Computed values

r²SCAN+rVV10 predicts that tetragonal SnSiO4 [I41/amd] has a ΔH_f of -2.38 eV/atom. PBEsol gives monoclinic CaAl2F8 [P21/m] a bulk modulus B_0 of 50 GPa. r2SCAN gives hexagonal MoFeSi [P-62m] a ρ of 7.66 g/cm3, a cohesion energy of 5.28 eV/atom and a density of states at the Fermi level of 0.309 per eV per atom. r2SCAN predicts that cubic cesium sulfide (Cs2S) [Fm-3m] has a cell volume per atom of 45.3 A^3/atom. As measured, Cs2S (Pnma) has a volume of 39.93 Å³/atom (diffraction). r²SCAN+rVV10 predicts that Ni3In2Bi5 [P2/m] has a net magnetic moment μ of 0.00 Bohr magnetons per atom. r²SCAN+rVV10 gives orthorhombic Cs3SmSb2 [Pccm] a ρ of 4.32 g/cm3 and a signed distance to the hull of all other phases (positive above) of 37 meV per atom. r²SCAN+rVV10 predicts that trigonal CoGa2VTe6 [P3m1] has a net magnetic moment μ of 0.00 Bohr magnetons per atom. r2SCAN gives tetragonal KNaTc2O6 [P4/mmm] a bulk modulus B_0 of 204 GPa. r2SCAN gives CuGaAl2PN5 [P1] a shear modulus G of 116 GPa and an E of 292 GPa. r2SCAN gives orthorhombic LaV2Ag [Cmmm] a net magnetic moment μ of 0.00 Bohr magnetons per atom. r2SCAN gives orthorhombic Fe5N [C2221] a maximum atomic magnetic moment μ_max of 2.65 μB, a volume magnetization μ_0M of 2.35 T, a magnitude of the spin polarization at the Fermi level of 22 % and a lowest energy among non-FM spin configurations, referenced to FM of 101 meV per magnetic atom. r²SCAN+U predicts that Y4Cu3WO12 [P21212] has a ρ of 5.94 g/cm3 and a signed distance to the hull of all other phases (positive above) of 48 meV per atom.